We ran r²SCAN on ZrTaSn (space group No. 129) and found that its density is 10.23 g/cm3, its mean nearest-neighbour (NN) spacing is 2.889 Å, its lattice constant a is 4.010 Å, its c-axis length is 7.888 Å and its average distance from the Ta site to its 8 nearest neighbors is 2.868 Å.
When fluorite-type PtGa2 (space group Fm-3m) (-1% uniaxial strain along [001]) is calculated with GGA-PBEsol (remark: without LO-TO splitting), the highest-frequency Γ mode without LO–TO splitting is 174 cm-1.
We ran GGA-PBEsol on ScZrP2 (space group No. 141) and found that its second-order elastic constant C33 is 300.8 GPa, its second-order elastic constant C44 is 52.52 GPa, its VRH Poisson's ratio is 0.243, its polycrystalline longitudinal elastic wave velocity v_l is 7.098 km s⁻¹, its polycrystalline transverse sound velocity is 4.134 km s⁻¹ and its Debye temperature from elastic constants is 521.7 K.
When ordered Mg0.5Zn0.5Se (space group No. 166) is calculated with HISS, the lowest zone-center optical phonon frequency (negative if imaginary) is 55.42 cm-1.
When Ca4N2ClI (space group No. 166) is calculated with r²SCAN, the enthalpy of formation is -1.63 eV atom⁻¹.
When H2InBr5 (space group No. 1) is calculated with rVV10, the lowest zone-center optical phonon frequency (negative if imaginary) is 36.77 cm-1.
We ran GGA-PBEsol on CdHg3Zn4Se8 (space group No. 156) and found that its G_Hill is 19.20 GPa, its polycrystalline Young's modulus (Hill) is 51.72 GPa, its second-order elastic constant C11 is 79.75 GPa, its second-order elastic constant C12 is 44.27 GPa, its second-order elastic constant C13 is 39.63 GPa and its second-order elastic constant C33 is 102.0 GPa.
We ran GGA-PBEsol on ZnZrN2 (space group No. 122) and found that its mean atomic volume is 13.4 Å³ per atom.
We ran GGA-PBEsol on BaBrI (space group P4/nmm) and found that its total (electronic + ionic) dielectric constant is 10.7. Experimentally, BaBrI (orthorhombic, Pnma) has a static permittivity of 9.93 (capacitance measurement).
We ran LAK on LiYS2 (space group No. 141) (remark: doubtful: it includes the strain energy of another functional's geometry) and found that its enthalpy of formation is -2.14 eV atom⁻¹.
When CaZnLaAg (space group No. 99) is calculated with WC (remark: doubtful: it includes the strain energy of another functional's geometry), the enthalpy of formation is -0.26 eV atom⁻¹.
We ran GGA-PBEsol on MgCu3S2Te2 (space group R3m) and found that its mean atomic volume is 21.6 Å³ per atom.
We ran GGA-PBEsol on aluminum antimonate (AlSbO4) (space group No. 14) and found that its lowest zone-center optical phonon frequency (negative if imaginary) is 140.7 cm-1, its average electronic part of the relative permittivity is 4.076 and its orientationally averaged refractive index in the long-wavelength limit is 2.019.
When ordered ZnS0.25Se0.75 (space group No. 115) is calculated with GGA-PBEsol (remark: without LO-TO splitting), the highest-frequency Γ mode without LO–TO splitting is 298 cm-1.
When molybdenum (Mo) (space group No. 227) is calculated with rSCAN, the mean atomic volume is 16.2 Å³ per atom. Measurements on Mo (Im-3m) find a volume of 15.58 Å³/atom (diffraction).
We ran PBEsol0 on In3Al2P2Sb3 (space group No. 160) (-1.5% (0001) biaxial strain) and found that its computed minimum direct energy gap is 1.005 eV, its E(ε) − E(0) is 5.260 meV/atom and its average in-plane stress (tensile positive) is -2.046 GPa.
We ran HSE on Cs4Pt2S2TeSe (space group No. 8) and found that its computed E_gap is 2.09 eV.
We ran HSE on CaMo2O4 (space group No. 141) (+3.6% [100] uniaxial strain) and found that its computed E_gap is 1.99 eV.
We ran revPBE0+SOC on RbNaCdSnS4 (space group No. 82) and found that its lowest zone-center optical phonon frequency (negative if imaginary) is 56.27 cm-1.
We ran r²SCAN on Y3AlC (space group No. 221) and found that its polycrystalline longitudinal elastic wave velocity v_l is 6.375 km s⁻¹, its polycrystalline transverse sound velocity is 4.005 km s⁻¹ and its Debye temperature from elastic constants is 459.3 K.
When FeGe2 (space group I4/mcm) (+1.6% biaxial strain in the (110) plane) is calculated with GGA-PBEsol, the net magnetic moment μ is 0.36 Bohr magnetons per atom.
When bcc potassium is calculated with LDA, the mean atomic volume is 58.4 Å³ per atom. Measurements on it find a volume of 72.23 Å³/atom (78 K, diffraction).
We ran TASK on YBiO2I2 (space group P4mm) and found that its computed minimum direct energy gap is 3.391 eV.
We ran PET-OMat-S (machine-learned potential) on SrAg2AlGe (space group No. 44) and found that its bulk elastic modulus is 57 GPa.
When Zn2SnSiSbP3 (space group No. 1) is calculated with r²SCAN, the mean atomic volume is 22.6 Å³ per atom.
We ran r2SCAN+SOC on CsB3S5 (space group No. 1) and found that its mean atomic volume is 23.8 Å³ per atom.
We ran r²SCAN on Cs2BrClF4 (space group No. 10) and found that its mean atomic volume is 27.1 Å³ per atom.
When Ti2Ge3C5 (space group No. 160) is calculated with GGA-PBEsol, the second-order elastic constant C13 is 99.22 GPa, the second-order elastic constant C33 is 331.6 GPa, the second-order elastic constant C44 is 63.78 GPa, the VRH Poisson's ratio is 0.283, the polycrystalline longitudinal elastic wave velocity v_l is 7.673 km s⁻¹ and the polycrystalline transverse sound velocity is 4.224 km s⁻¹.
We ran GGA-PBEsol on Cs5AuO2S (space group No. 123) and found that its lowest zone-center optical phonon frequency (negative if imaginary) is 16.87 cm-1, its average electronic part of the relative permittivity is 3.639 and its orientationally averaged refractive index in the long-wavelength limit is 1.908.
When CsRbCaBr4 (space group No. 107) is calculated with r2SCANh, the computed minimum direct energy gap is 5.655 eV.
When Zn2TeSe (space group Cm) is calculated with r²SCAN, the mean atomic volume is 30.3 Å³ per atom.
We ran GFN1-xTB (tight binding) on AlB3N4 (space group No. 215) (-0.5% [110] uniaxial strain) and found that its mean atomic volume is 7.2 Å³ per atom.